C2H8N8O6 (P-1): theory against experiment

### Volume
| source | value | notes |
|---|---|---|
| r2SCAN+rVV10 | 8.59 Å³/atom | calculated |
| expt. | 8.94 Å³/atom | 153 K, diffraction |